Calculated properties

Within optB88-vdW, Cu3Te2 [P4mm] (on the lattice of Ag3Te2) (remark: doubtful: a control may not isolate what it is meant to, or may not be quite as described) is found to have a density of electronic states g(E) within roughly 0.2 eV on either side of the Fermi level of 0.531 states/eV per atom.
rhombohedral tricalcium silicate (-1.2% biaxial strain in the (10-10) plane) was studied in r2SCAN (remark: without LO-TO splitting), where its maximum zone-center phonon frequency (no LO-TO splitting) equals 987 cm⁻¹.
Within MACE-MPA-0 (machine-learned potential), PdZr2Si2 [Immm] is found to have a V/N of 17 Å³ per atom.
CsInRuH6 [P312] was studied in PBEsol, where its lowest ω_opt(Γ) (< 0 if imaginary) equals 36.55 cm⁻¹.
Within PBEsol, Al2LaSb [P4/mmm] (remark: doubtful) is found to have a mean carrier speed at the Fermi energy of 5.955 10⁵ m/s.
Within MS2, Hf6MoWCo4 [I4/mmm] is found to have a density of electronic states g(E) within roughly 0.4 eV on either side of the Fermi level of 0.843 states/eV per atom.
alpha-bismuth telluride was studied in r2SCAN+D3(BJ), where its V/N equals 35 Å³ per atom. Experiment gives Bi2Te3 (R-3m) a volume of 33.87 Å³/atom (diffraction).
Within rVV10, VHf2Se4Te2 [P3m1] (remark: without LO-TO splitting) is found to have a maximum zone-center phonon frequency (no LO-TO splitting) of 235 cm⁻¹.
Within r2SCAN, Be2HgCd2Te5 [R3m] is found to have a lowest ω_opt(Γ) (< 0 if imaginary) of 20.29 cm⁻¹.
Within LDA, CrMo3 [Immm] (+1% biaxial strain in the (001) plane) is found to have a calculated E_g of 0.0 eV.
Within GAM, ordered Ti2Sn0.5Ge0.5AsTe2 [I-42m] (remark: doubtful: it includes the strain energy of another functional's geometry) is found to have an energy of mixing ΔE_mix (reference states: Ti2GeAsTe2 and Ti2SnAsTe2, both in space group P-4m2) of 28.49 meV/atom.
Within r2SCAN, Ba2Ni3 [P-3m1] (remark: without LO-TO splitting) is found to have a maximum zone-center phonon frequency (no LO-TO splitting) of 237 cm⁻¹.